* Cs2SnBrClI4 [#107]: DFT (PBEsol) volume 40.2 Å³ per atom
* InAgP2O6 [#5]: PBE+D3(BJ) volume 13.1 Å³ per atom
* NbMnCoAl [#216]: rSCAN volume 12.8 Å³ per atom
* normal spinel MgGa2O4, under biaxial strain of -2% in the (001) plane: DFT (PBE) volume 10.8 Å³ per atom
* LaMnAl2 [P4/mmm]: DFT (PBEsol) volume 17.8 Å³ per atom
* SrPbTi2O6 [#44], uniaxial [001] strain of +3%: MACE-MPA-0 (machine-learned potential) volume 13.0 Å³ per atom
* AsGa2AlN4 [#115], 6 GPa: DFT (PBEsol) volume 11.7 Å³ per atom
* ordered Mg0.5Zn0.5SnO2 [#129], 1 GPa: MACE-MPA-0+D3(BJ) (machine-learned potential) volume 14.4 Å³ per atom
* TiWSi4 [#22], under biaxial strain of -0.8% in the (001) plane: PET-OMAD-S (machine-learned potential) volume 13.4 Å³ per atom
* HfSSe [#156], under biaxial strain of -0.5% in the (0001) plane: PBE+D3(BJ) volume 22.7 Å³ per atom
* Ni2Cu2In3Sn [#25]: PET-OMat-S (machine-learned potential) volume 17.3 Å³ per atom
* ordered Sn0.25Si0.75Se2 [#47]: MACE-MPA-0 (machine-learned potential) volume 24.1 Å³ per atom
* ordered Hf0.5Zr0.25Ti0.25O2 [#111], under biaxial strain of -4.5% in the (001) plane: DFT (PBE) volume 10.4 Å³ per atom
* MnRuSn4 [#97]: DFT (PBEsol) volume 19.5 Å³ per atom
* TaRu2Ag [#225]: DFT (PBE) volume 15.7 Å³ per atom
* ordered Ge0.5SiSn0.5C [#44], 6 GPa: LAK volume 14.8 Å³ per atom
* SrTiO3 [#38]: PET-MAD-S 1.6 (machine-learned potential) volume 11.9 Å³ per atom; vs experiment: SrTiO3 (Pm-3m): volume 11.91 Å³/atom (diffraction)
* Sn2CSe6 [#21], 3 GPa: DFT-LDA volume 29.1 Å³ per atom
* Sb2S3 [#166]: DFT-LDA volume 22.7 Å³ per atom; vs experiment: Sb2S3 (Pnma): volume 24.36 Å³/atom (diffraction)
* FeAl2O4F [#1]: PBE+U volume 12.0 Å³ per atom
* MnSnNP [#156]: DFT (PBEsol) volume 16.1 Å³ per atom
* SnScSbS4 [#119]: DFT (PBE) volume 23.9 Å³ per atom
* NiAs-type NiBi [#194], under biaxial strain of -1.6% in the (11-20) plane: MACE-MPA-0 (machine-learned potential) volume 19.6 Å³ per atom
* InGa3N3Sb [#156], under biaxial strain of -1% in the (0001) plane: GFN1-xTB (tight binding) volume 15.3 Å³ per atom
* Cs3CoZn2F9 [#194]: PBE+U volume 16.5 Å³ per atom
* TaMo2Cu2Al6 [Cm], +0.8% biaxial strain in the (001) plane: PET-OMat-S (machine-learned potential) volume 15.1 Å³ per atom
* V6FeAu [#200]: MS2 volume 13.1 Å³ per atom
* LaLuV2O8 [#119]: DFT (PBE) volume 14.3 Å³ per atom
* Li2FeO3 [C2/m], +2% biaxial strain in the (001) plane: PET-OMat-S (machine-learned potential) volume 9.2 Å³ per atom
* ordered Cd0.2Zn0.8Te [#119]: MACE-MPA-0 (machine-learned potential) volume 31.1 Å³ per atom
* YAl2GaN4 [#65]: DFT (PBE) volume 10.5 Å³ per atom
* ordered W0.5Mo0.5Co3 [#187], 10 GPa: EAM (force field) volume 11.6 Å³ per atom